First-principles data

## ordered PbZr$_{0.5}$Ti$_{0.5}$O$_3$ (P4mm), vanadium incorporated on the Ti sublattice, 1/4 substitution
HSEsol results
remark: doubtful
calculated widest gap near the Fermi level: 2.881 eV

## TaZnB4 (Pmmm), Ge substituting for Zn, 1 in 4
DFT-PBE results
lattice constant a: 3.070 Å
lattice constant b: 3.383 Å
lattice constant c: 5.390 Å
mean distance from the doped site to its 12 nearest neighbours: 2.474 Å
change in volume per atom: 2.015 %

## In$_5$GaSe$_6$, two-dimensional (2D) nanosheet
DFT-PBE results
remark: doubtful: it includes the strain energy of another functional's geometry
energy of mixing from GaSe and InSe as such sheets: 4.525 meV/atom

## CoRhAl4 (R-3m), (11-20) surface, 8.1 Å film
DFT-PBE results
surface energy: 1.4 J/m²

## (11-20)-oriented AuGaTe$_2$ surface (R3m), 6.7 Å thick film
MACE-MPA-0 (machine-learned potential) results
surface energy: 0.1 J/m²

## beta-TaNO (P21/c), (001) surface, 5.1 Å film
HSEsol results
electron affinity: 4.7 eV

## MgAg$_2$La (Fm-3m)
revPBE results
density of states within about 0.2 eV of the Fermi level: 0.893 states/eV per atom
mean Fermi velocity: 4.113 10⁵ m/s

## Cu$_2$ZnTiSe$_4$ (C2)
DFT-PBEsol results
lattice constant a: 7.874 Å
lattice constant b: 11.09 Å
lattice constant c: 5.568 Å
density: 5.370 g/cm³
mean distance to the nearest neighbour: 2.397 Å
mean distance from Ti to its 4 nearest neighbours: 2.413 Å

## (1 1 1)-oriented antifluorite Li$_2$Te surface, 11.2 Å thick film
DFT-PBEsol results
surface energy: 0.3 J/m²

## (0001)-oriented β-Sn$_3$N$_4$ surface (P6$_3$/m), 3.5 Å thick film
DFT-PBEsol results
ionization potential: 6.1 eV
observed: Sn3N4 (Fd-3m): ionisation energy = 5.9 eV (film)

## YSc$_2$Al$_2$N$_5$ (R3m)
DFT-PBE results
lattice constant a: 3.148 Å
lattice constant c: 38.18 Å

## (1 0 0)-oriented beta-Sn surface, 11.9 Å thick film
PET-OMAD-S (machine-learned potential) results
surface energy: 0.4 J/m²
observed: Sn (I41/amd): mean surface energy = 0.685 J/m² (in Sn vapour, wire stretching)

## (1 1 0)-oriented ordered Sn$_{0.5}$Ge$_{0.5}$Sb surface (I-42d), 11.5 Å thick film
DFT-PBEsol results
surface energy: 0.4 J/m²

## B2 MgAu (Pm-3m), (110) surface, 6.9 Å film
EAM (force field) results
surface energy: 0.8 J/m²

## (1 0 0)-oriented CoFe surface (Cmmm), 7.0 Å thick film
DFT-PBEsol results
net moment: 2.2 μB per atom

## Rb$_2$CaSnCl$_5$Br (Amm2)
PBE0 results
remark: doubtful: it includes the strain energy of another functional's geometry
energy of mixing from Rb2Ca2Cl5Br and Rb2Sn2Cl5Br in the Cmmm structure: 8.503 meV/atom